Calculated properties

1. Co3 Ge2 Mn2 Ni1 in P-4m2: r2SCAN magnetic moment 1.38 μB per atom
2. Ag1 F6 Ni1 in P-1: r²SCAN+U formation energy -1.49 eV per atom
3. nickel(II) bromide in R-3m: PBE largest atomic moment 1.39 μB, magnetisation 0.00 T, lead of parallel spins over the best other order -2 meV per magnetic atom; vs lab value: ordered moment 2 μB (for Ni)
4. Co6 Y13 in Im-3: r2SCAN largest atomic moment 0.99 μB, magnetisation 0.06 T, size of the spin polarisation at Fermi level 35 %, lead of parallel spins over the best other order 28 meV per magnetic atom
5. potassium tetrafluoroiodate in I4/mcm: PBE magnetic moment 0.00 μB per atom
6. Au1 Ge1 Lu1 in F-43m, spin-unpolarized: r2SCAN volume 21.8 Å³ per atom; vs lab value: Au1 Ge1 Lu1 (P63mc): volume 19.68 Å³/atom (diffraction)
7. Be1 Mn1 Pd3 in Pm-3m: r2SCAN volume 14.7 Å³ per atom
8. Ni1 O6 Po1 Sr2 in Fm-3m: HSE06 calculated band gap 1.14 eV
9. As1 Ca2 in Pnma: PBE volume 27.2 Å³ per atom
10. ammonium chloride phase III: r²SCAN+rVV10 volume 9.1 Å³ per atom
11. F4 Li2 Mn3 O2 in P-4m2, element: Mn: r²SCAN+U+V mean U by linear response in r2SCAN 5.15 eV, mean V to the ligands by linear response in r2SCAN 0.96 eV
12. Tl2CN2 in C2/m: HSE06 calculated band gap 2.18 eV
13. mercury(II) hydride in Cmc2<sub>1</sub>: r²SCAN+D4 volume 16.2 Å³ per atom
14. O6 P2 Rb1 Y1 in P-31c: HSE06 calculated least direct gap 6.41 eV
15. thallium(I) iodide in Fm-3m: r²SCAN+rVV10 density 6.55 g/cm³, cohesive energy 2.61 eV/atom; vs lab value: TlI (Cmcm): cohesive energy 425 kJ/mol (heats of formation); TlI (phase not stated): density 7.1 g/cm³ (one of two forms listed, form not named)
16. Ni1 O10 U3 in P-1: r²SCAN+U spin polarisation of a current along its best direction 0.0 %, largest altermagnetic splitting 0.00 eV, mean altermagnetic splitting 0.000 eV